DFT results

Compound & Space group & Functional & Formation enthalpy [eV atom⁻¹] & lab value \\
\hline
Mg$_3$Pd$_2$Ga$_4$ & No. 12 & DFT-r2SCAN & -0.45 & - \\
W$_2$Cr$_4$Al$_3$C$_3$ & No. 15 & DFT-r2SCAN & -0.09 & - \\
Na$_4$ScNp$_3$N$_8$ & No. 12 & DFT-r2SCAN & -1.15 & - \\
α-Se$_2$Br$_2$ & - & r²SCAN+rVV10 & -0.10 & - \\
A15 Mo$_3$Ga & No. 223 & DFT-r2SCAN & -0.19 & formation enthalpy -66.4 kJ/mol (powder, high-temperature direct synthesis calorimetry) \\
YVPt2Sn2 & Pmn21 & DFT-r2SCAN & -0.81 & - \\
Hf4Fe2In5 & P2/m & DFT-r2SCAN & -0.25 & - \\
FeCo$_{15}$Ni$_4$ & No. 123 & DFT-r2SCAN & 0.00 & - \\
CrMnRuGe & F-43m & DFT-r2SCAN & -0.26 & - \\
Rb$_3$AgO$_3$ & No. 2 & DFT-r2SCAN & -1.01 & - \\
C$_9$H$_{10}$AgClN$_6$O$_4$ & No. 2 & r²SCAN+rVV10 & -0.01 & - \\
Ba$_2$ScUO$_6$ & No. 225 & r²SCAN+U & -3.61 & - \\
K$_2$VBr$_4$ & No. 65 & r²SCAN+U+rVV10 & -1.60 & - \\
SrAg$_2$NiF$_6$ & No. 14 & r²SCAN+U & -2.38 & - \\
hexagonal UPt$_3$ & - & DFT-r2SCAN & -0.88 & - \\
ordered CsIn$_{0.5}$Ga$_{0.5}$S$_2$ & No. 70 & r²SCAN+rVV10 & -1.18 & - \\
(O$_2$)Sb(Cl$_2$)F$_6$ & No. 2 & r²SCAN+rVV10 & -1.54 & - \\
Sr3Ir2Ge2 & Pbcm & DFT-r2SCAN & -0.63 & - \\
Na2Ni2USe4 & P-1 & DFT-r2SCAN & -1.05 & - \\
Ca$_3$Cu$_4$Ga$_4$ & No. 217 & DFT-r2SCAN & -0.36 & - \\
BaUP$_2$S$_8$ & No. 135 & r²SCAN+rVV10 & -1.13 & - \\
AgGa$_5$Al$_4$ & No. 12 & DFT-r2SCAN & 0.11 & - \\
C$_{16}$H$_{20}$CoN$_{14}$ & No. 2 & r²SCAN+rVV10 & 0.00 & - \\
K$_4$LaAc$_3$Se$_8$ & No. 166 & r²SCAN+rVV10 & -2.09 & - \\
Na2LiTiCl6 & P1 & r²SCAN+U & -1.99 & - \\
TaSe$_2$S & No. 63 & r²SCAN+rVV10 & -0.74 & - \\
ZrTa$_2$Pd$_9$ & No. 139 & DFT-r2SCAN & -0.59 & - \\
CuFe2O4 & P4122 & r²SCAN+U & -1.41 & CuFe2O4 (phase not stated): formation enthalpy -230.69 kcal/mol (single crystal, 298 K) \\
Zr$_3$Te & No. 11 & DFT-r2SCAN & -0.48 & - \\
VMo$_2$Mn$_5$B$_2$ & No. 127 & DFT-r2SCAN & -0.15 & - \\
ordered MgRuSn$_{0.5}$Ge$_{0.5}$ & No. 99 & DFT-r2SCAN & -0.28 & - \\
K$_5$Pa$_3$Se$_8$ & No. 166 & r²SCAN+rVV10 & -1.60 & - \\